Calculated properties

Bi1 In2 (space group P63/mmc, hexagonal), (10-10) surface by PBEsol (remark: perhaps lowered by a distortion) => surface energy 0.41 J/m2
NaCl-type ScS, compare: structure by PBEsol => volume in PBEsol 17.04 Å³ per atom, formation energy in PBEsol -2.009 eV per atom; vs measured: volume = 17.23 Å³/atom (diffraction), formation enthalpy = -413 kJ/mol (NaCl type, 298 K)
F40 Ga7 Sn8 W1 (space group P-1, triclinic) by r2SCAN => bulk modulus 25 GPa
Pt1 Rb2 Te2 (space group Immm, orthorhombic) by r2SCAN+rVV10 => net magnetic moment 0.00 μB/atom
Al2 O1 Ti3 (space group P4132, cubic), (100) surface by r2SCAN => work function 3.78 eV
Al2 Ca1 O4 (space group P4122, tetragonal) by r2SCAN => formation energy -3.15 eV/atom; vs measured: Al2 Ca1 O4 (P21/c): formation enthalpy = -2320 kJ/mol (298 K, thermochemical tables)
Sb4 Tc3 (space group C2/m, monoclinic) by r2SCAN => net magnetic moment 0.00 μB/atom
Al5 Cu4 Zn1 (space group P-3m1, trigonal) by r2SCAN => calculated band gap 0.00 eV
Be1 Cu2 Ge1 S4 (space group I-42m, tetragonal) by r2SCAN+rVV10 => net magnetic moment 0.00 μB/atom
Hg1 Mg3 Te4 (space group I-42m, tetragonal) by DD-RSH-CAM with spin-orbit coupling => calculated band gap 2.54 eV
La2W3O12 (space group C2/c) by r2SCAN => mean linear thermal expansion at 300 K in the full quasi-harmonic approximation by r2SCAN 6.5 10⁻⁶/K, share of the positive part of the expansion at 300 K that modes with a negative Grüneisen parameter cancel, by r2SCAN 12 %
Ag1 Ge1 P1 S1 (space group Pca21, orthorhombic) by HSE06 => calculated least direct gap 1.67 eV, calculated band gap with spin-orbit coupling 1.66 eV
P2 Rh5 Sc2 (space group P4/mmm, tetragonal) by r2SCAN => density 8.27 g/cm³, energy above competing phases 17 meV/atom, cohesive energy 5.71 eV/atom, states at Fermi level 0.39 per eV per atom
Cr4 In1 Se8 (space group F-43m, cubic), (100) surface by r2SCAN => adsorption energy of H by r2SCAN 0.08 eV, adsorption energy of CH3 by r2SCAN 0.71 eV, adsorption energy of H less that of CH3 by r2SCAN -0.63 eV
Mn6 Mo5 Si8 (space group Pnma, orthorhombic), (100) surface by r2SCAN => work function 4.81 eV
Bi5 Pt3 Sn1 (space group P2/m, monoclinic), (10-1) surface by r2SCAN => surface energy 0.78 J/m2
Ti2SnO6 (space group P-31m) by r2SCAN+rVV10 => shear modulus 121 GPa, Young's modulus 308 GPa
Ho2Ir3Ga9 (space group Cmcm), (010) surface by r2SCAN => surface energy 1.38 J/m2
RhPt3 (space group I4/mmm), (112) surface by r2SCAN => surface energy 1.78 J/m2
Cu2SiTe2S (space group Cmc21) by HSE06 => calculated band gap 0.97 eV
ScVO3 (space group Pnma) by r2SCAN+U => shear modulus 82 GPa, Young's modulus 217 GPa
Fe13 Zn3 (space group Amm2, orthorhombic) by r2SCAN => elongation of the equilibrium shape 1.04, flatness of the equilibrium shape 1.02, mean surface energy of the equilibrium shape 2.081 J/m², formation energy of a 5 nm particle 0.217 eV per atom, sphericity of the equilibrium shape 0.95
Ga4 In2 O9 (space group P-3c1, trigonal), (01-11) surface by r2SCAN => surface energy 1.40 J/m2
Co1 Re3 (space group P63/mmc, hexagonal) by r2SCAN => density 18.93 g/cm³, energy above competing phases -9 meV/atom, cohesive energy 6.85 eV/atom, states at Fermi level 0.68 per eV per atom
Cs2MnBr5 (space group P4/mmm) by r2SCAN+rVV10 => bulk modulus 14 GPa
Co4 Rh1 (space group P21/m, monoclinic), (010) surface by r2SCAN => surface energy 2.09 J/m2
Ag2HgSe2 (space group C2/m) by the study of doping limits (r2SCAN+rVV10, against HSE06's band edges) => n-type doping limit below the conduction-band bottom 0.02 eV, p-type doping limit above the valence-band top 0.06 eV
Fe1 O6 Sb1 Sn1 (space group P-31c, trigonal) by HSE06 => largest atomic moment 4.15 μB, magnetisation 0.00 T, lead of parallel spins over the best other order -15 meV per magnetic atom
Cd2 Hg1 Mg1 S4 (space group I-42m, tetragonal), neutral Cd monovacancy (V_Cd), Cd-rich growth conditions by r2SCAN+rVV10 => formation energy 4.23 eV
Cd1 Rh2 Sn1 (space group Fm-3m, cubic) by r2SCAN => formation energy -0.38 eV/atom
Ag1 Cd1 Cu1 Si1 Te4 (space group I-4, tetragonal) by r2SCAN => formation energy -0.23 eV/atom
Bi3 Sb1 Te6 (space group R3m, rhombohedral) by r2SCAN+rVV10 => volume 34.5 Å³/atom